DFT results

According to PET-MAD-S 1.6 (machine-learned potential), SrCd3F8 (Pm-3m) has a V/N of 13.7 A^3/atom.
According to r2SCAN+D3(BJ), a neutral S vacancy (site 1 of 4) in TaMo3S8 (Pmm2) (24-atom cell, from the pure elements) has an E_f of 3.54 eV.
At the r2SCAN level, an oxygen-for-boron substitution (O(B)) in AlB2-type ZrB2 (1 of 16 replaced) shows an a-axis lattice constant of 3.234 Å, a c of 3.497 Å, a mean dopant–neighbour distance over the 3 closest atoms of 2.034 Å and a per-atom volume change ΔV/V0 of 1.879 %.
According to PBE+D3(BJ), ordered W0.25Mo0.75Se0.25Te1.75 (Pm, monoclinic) has an a-axis lattice constant of 6.237 Å, a length of lattice vector b of 3.436 Å, a c of 13.26 Å, a density of 8.444 g/cc, an average nearest-neighbor distance ⟨dNN⟩ of 2.702 Å and a conventional unit-cell parameter β of 92.55 degrees.
At the SCAN level, cubic Sr2NiWO6 shows a formation energy from the elements of -2.68 eV atom⁻¹.
At the MACE-MPA-0 (machine-learned potential) level, TiO2 (P42/nmc) shows a V/N of 10.5 A^3/atom. As measured, TiO2 (P42/mnm) has a volume of 10.38 Å³/atom (diffraction).
According to r2SCAN+rVV10, the (0 0 1) surface plane of monoclinic HfO2 (10.3 Å thick film) has a calculated electronic band gap of 4.23 eV. In the lab, bulk HfO2 (monoclinic, P21/c) shows a band gap of 5.8 eV.
According to r2SCAN+rVV10, ordered WGe0.5Si1.5 (Amm2, orthorhombic) has a density of states N(E) averaged over approximately EF ± 0.4 eV of 0.123 states/eV per atom.
According to PBE+D3(BJ), P substituting for Se (site 1 of 4) in In3GaSe4 (P3m1) (1 in 16) has a substitutional energy of 1.68 eV.
According to SevenNet-l3i5 (machine-learned potential), a selenium-for-fluorine substitution (Se(F)) (next to 2 Cs and 4 Rb) in Cs2RbF3 (Fmmm, orthorhombic) (-1.2% (110) biaxial strain ({100} of the parent cubic lattice), 1 out of 15 replaced) has a substitutional energy of 4.78 eV.
At the PBE level, the (0001) surface plane of Mn3Sn (P6_3/mmc, hexagonal) (6.5 Å thick film) (remark: doubtful) shows a density of states N(E) averaged over approximately EF ± 0.2 eV of 1.140 states/eV per atom.
At the r2SCAN+rVV10 level, a selenium-for-sulfur substitution (Se(S)) (next to 1 Hf and 2 Pt) in HfPtS2Te2 (Pm, monoclinic) (1 of 8 replaced) shows a density of states N(E) averaged over approximately EF ± 0.4 eV of 0.158 states/eV per atom.
According to PBEsol, a lead-for-aluminum substitution (Pb(Al)) in AlGaO3 (P-1, triclinic) (1 of 6 replaced) has a largest local spin magnetic moment μ_spin of 0.206 Bohr magnetons.
At the PBE+D3(BJ) level, an indium-for-thallium substitution (In(Tl)) in B32 NaTl (6.25% In-doped) (remark: doubtful: the k-mesh, or the interpolation on it, may be too coarse) shows a density of states N(E) averaged over approximately EF ± 0.4 eV of 0.319 states/eV per atom.
At the PBE+D3(BJ) level, 14H-CdI2 shows an a-axis lattice constant of 4.245 Å, a c of 47.66 Å, a density of 5.724 g/cc, an average nearest-neighbor distance ⟨dNN⟩ of 3.001 Å and a mean interlayer d-spacing of 6.808 Å. As measured, CdI2 (P3m1) has a = 4.24, c = 47.86 Å (diffraction). As measured, CdI2 (α) has a density of 5.67 g/cm³.
At the WC level, In3GaSc2N6 (Cm, monoclinic) shows an electron band mass of 0.18 m_e.